ordered Y2AuIn0.5Ga0.5 (space group R-3m, no. 166) | r²SCAN | average volume per atom: 24.0 Å3/atom
GeN (space group Pnnm, no. 58) | evGW0@r2SCAN (remark: doubtful: the result may owe much to the strain of another method's geometry) | calculated bandgap energy: 2.21 eV
BaRu2BiP (space group I4mm, no. 107) | HSE06 (remark: without LO-TO splitting) | top zone-centre optical mode: 371 1/cm
C6H3Cl3 (space group C2/c, no. 15) | GW (G0W0@r2SCAN) | calculated minimum direct band gap: 6.409 eV
Au6Ag5 (space group Immm) | r²SCAN | formation enthalpy: -0.03 eV/atom
Pb3HgS4 (space group P4/mmm, no. 123) | MS-B86bl | formation enthalpy: -0.26 eV/atom
NdCN2F (space group Cmcm, no. 63) | MS1 (remark: doubtful) | CBM effective mass: 1.98 mₑ
TaTiRu2 (space group Pmma, no. 51), (010) biaxial strain, ε = +1.5% | AM05 | calculated bandgap energy: 0.00 eV
GeS2 (space group P4_2/nmc, no. 137), external pressure of 2 GPa | HSE06+D3 | change in cell volume: -7.942 %
WSi (space group P2_13, no. 198), uniaxial strain ∥ [111]: +4.5%, transverse dimensions constant | rMGGAC | density of electronic states g(E) within roughly 0.2 eV on either side of the Fermi level: 0.562 states/eV per atom
AlPO4 (space group P6422), +2% biaxial strain in the (0001) plane | PBEsol | calculated minimum direct band gap: 5.465 eV
Ir2Ni (space group P-3m1, no. 164), under biaxial strain of +1.5% in the (11-20) plane, other dimensions fixed | N12 | density of electronic states g(E) within roughly 0.2 eV on either side of the Fermi level: 1.368 states/eV per atom | average electron speed at the Fermi level: 3.752 10⁵ m/s | strain energy Es: 12.42 meV atom⁻¹ | direction-averaged in-plane stress σip (positive for tension): 10.02 GPa
YSn2 (space group Cmcm, no. 63) | AM05 | density of electronic states g(E) within roughly 0.2 eV on either side of the Fermi level: 0.446 states/eV per atom
Ni3Co (space group P6_3/mmc, no. 194), (0001) biaxial strain, ε = +2.4% | r²SCAN | total magnetic moment per atom: 1.06 μB/atom [observed: unstrained Ni3Co (Fm-3m): saturation moment per atom = 0.9 μB (extrapolated to 0 K and infinite field, magnetic induction)]
FeMg5Cd (space group Ama2, no. 40) | SevenNet-l3i5 (machine-learned potential) (remark: not the ground state) | formation enthalpy: 0.12 eV/atom
TiAu2 (space group I4/mmm, no. 139) | PBEsol | density of electronic states g(E) within roughly 0.2 eV on either side of the Fermi level: 0.613 states/eV per atom | average electron speed at the Fermi level: 2.071 10⁵ m/s | degree of spin polarisation around EF: 32.69 % | largest local magnetic moment (spin contribution): 0.209 Bohr magnetons
hexachlorobenzene (C6Cl6), under biaxial strain of +1% in the (100) plane, other dimensions fixed | HSE06+D3 | average nearest-neighbor distance: 1.547 Å | shortest C nearest-neighbour distance: 1.397 Å | largest C–ligand distance in the first coordination shell: 1.397 Å
Hf2O3 (space group C2/m, no. 12), +1.5% [010] uniaxial strain | r2SCAN+SOC | calculated bandgap energy: 0.00 eV
MgZn3Hg2Te6 (space group C2, no. 5) | PBEsol | average volume per atom: 30.9 Å3/atom
Cd3Hg2ZnTe6 (space group Cm, no. 8), (001) biaxial strain, ε = -3% | PET-MAD-S 1.6 (machine-learned potential) | average volume per atom: 32.9 Å3/atom
ordered Sr0.5Ca0.5S2 (space group C2/m, no. 12) | r²SCAN | average distance from the S site to the atoms in its nearest-neighbour shell: 2.104 Å
V2W3Sn (space group Cmmm, no. 65) | PBEsol | formation enthalpy: 0.20 eV/atom
Mg6Pd8PbAs (space group P2/m) | MS-B86bl (remark: doubtful: it includes the strain energy of another functional's geometry) | formation enthalpy: -0.62 eV/atom
TiFe4In (space group F-43m), +2.4% biaxial strain in the (111) plane | PBEsol (remark: doubtful) | total magnetic moment per atom: 1.03 μB/atom
ordered Ge0.875Si0.125 (space group P-43m, no. 215) | r²SCAN | VRH shear modulus G: 57.89 GPa | modulus of elasticity (Hill average): 138.3 GPa | elastic stiffness coefficient c11: 133.5 GPa | elastic stiffness coefficient c12: 46.63 GPa | elastic stiffness coefficient c44: 70.18 GPa
BaMoPO6 (space group P312, no. 149) | PBEsol+SOC | largest local magnetic moment (spin contribution): 0.778 Bohr magnetons | largest single-atom μ_orb (magnitude): 0.005 Bohr magnetons
InScZnO4 (space group R3m, no. 160), under biaxial strain of +2% in the (0001) plane, other dimensions fixed | optB86b-vdW | harmonic average of the effective mass of holes over crystal directions: 0.814 mₑ
GaBi5 (space group C2/c, no. 15), external pressure of 6 GPa | rev-vdW-DF2 | average volume per atom: 27.5 Å3/atom
Ga2NP (space group Cm, no. 8) | PBEsol | formation enthalpy: -0.34 eV/atom
Cs2H2Te (space group C2/c, no. 15) | PBEsol | VRH shear modulus G: 3.64 GPa | modulus of elasticity (Hill average): 9.88 GPa | Poisson's ratio from the Hill-averaged bulk and shear moduli: 0.356 | longitudinal sound velocity vl (polycrystalline): 2.041 km/s | polycrystalline transverse sound velocity: 0.965 km/s
B2 ScRh (space group Pm-3m) | LAK | average volume per atom: 17.3 Å3/atom [observed: volume = 16.45 Å³/atom (diffraction)]
FeAu (space group Pm-3m, no. 221) | PBEsol (remark: not the ground state) | formation enthalpy: 0.27 eV/atom